Computed values

orthorhombic Tb2Ir2Zn (space group Immm, #71) | r2SCAN (remark: 4f moments left out) | net magnetic moment: 0.00 μB per atom
La2NiRhO6 (space group P21/c) | HSE06 | net magnetic moment: 0.00 μB per atom
Pr2AlSb4 (space group P-4m2) | r2SCAN+rVV10 (remark: 4f moments left out) | net magnetic moment: 0.00 μB per atom
cubic MnFe4Si3 (space group Im-3m, #229) | r2SCAN | net magnetic moment: 0.38 μB per atom [experimental value: MnFe4Si3 (alloy, P63/mcm): saturation moment per atom 0.9523 μB (20 K, vibrating-sample magnetometry)]
cubic GdCu4Ag (space group F-43m, #216) | r2SCAN (remark: the magnetic order is undecided) | net magnetic moment: 0.00 μB per atom
tetragonal GdOs2Si2B (space group P4/mmm, #123) | PBE | net magnetic moment: 0.00 μB per atom
rhombohedral NiZr3S6 (space group R-3, #148) | r2SCAN | net magnetic moment: 0.00 μB per atom
hexagonal LuPd2Al3 (space group P6/mmm, #191) | r2SCAN | net magnetic moment: 0.00 μB per atom
tetragonal CaZn(CO3)2 (space group I-42d, #122) | r2SCAN | net magnetic moment: 0.00 μB per atom
orthorhombic Cs2EuCdSb2 (space group Pmc21, #26) | r2SCAN+rVV10 (remark: the magnetic order is undecided) | net magnetic moment: 1.17 μB per atom
Na2PtBr6 (space group R-3) | r2SCAN+rVV10 | net magnetic moment: 0.00 μB per atom
orthorhombic Mn2SnO4 (space group Imma, #74) | r2SCAN+U | net magnetic moment: 0.00 μB per atom [experimental value: Mn2SnO4 (inverse spinel, Fd-3m): saturation moment per atom 0.0529 μB (low temperature, canted spins)]
NbOCl3 (space group P-421m) | r2SCAN+rVV10 | net magnetic moment: 0.00 μB per atom
monoclinic Sr2Sb2O2S3 (space group P2/c, #13) | r2SCAN | net magnetic moment: 0.00 μB per atom
Cu2ZnSiTe4 (space group I-4) | r2SCAN+rVV10 | net magnetic moment: 0.00 μB per atom
tetragonal K4NdPt4 (space group I4/m, #87) | r2SCAN (remark: 4f moments left out) | net magnetic moment: 0.00 μB per atom
Pd3P (space group Pnma) | PBE | net magnetic moment: 0.00 μB per atom
orthorhombic TbInS3 (space group Cmcm, #63) | r2SCAN (remark: 4f moments left out) | net magnetic moment: 0.00 μB per atom
Pb2PtO4 (space group Pbam) | r2SCAN | net magnetic moment: 0.00 μB per atom
monoclinic RbNaFe2O4 (space group P21, #4) | r2SCAN | net magnetic moment: 0.00 μB per atom
tetragonal Fe3Ni (space group P42/mmc, #131) | r2SCAN | net magnetic moment: 2.33 μB per atom
ganomalite (Ca5Pb9MnSi9O33) | r2SCAN (remark: the magnetic order is undecided) | net magnetic moment: 0.09 μB per atom
orthorhombic ZnGeP2 (space group Pmc21, #26) | HSE06 | net magnetic moment: 0.00 μB per atom
tetragonal Rb2LiScSb2 (space group P-4m2, #115) | r2SCAN | net magnetic moment: 0.00 μB per atom
rhombohedral CoTcSb2O6 (space group R3, #146) | r2SCAN | net magnetic moment: 0.00 μB per atom
triclinic La4CuMn3O12 (space group P-1, #2) | r2SCAN | net magnetic moment: 0.50 μB per atom
LuTaFe4 (space group F-43m) | r2SCAN | net magnetic moment: 1.24 μB per atom
tetragonal Ca2GdMg2 (space group I4/mmm, #139) | PBE | net magnetic moment: 0.00 μB per atom
monoclinic NaSi2O4(OH) (space group P21, #4) | r2SCAN+rVV10 | net magnetic moment: 0.00 μB per atom
hexagonal Ta2Os3Be (space group P63/mmc, #194) | r2SCAN | net magnetic moment: 0.00 μB per atom
monoclinic Na2Ni2SnO6 (space group C2, #5) | r2SCAN | net magnetic moment: 0.00 μB per atom
La2AlRhO6 (space group P21/c) | r2SCAN+rVV10 | net magnetic moment: 0.00 μB per atom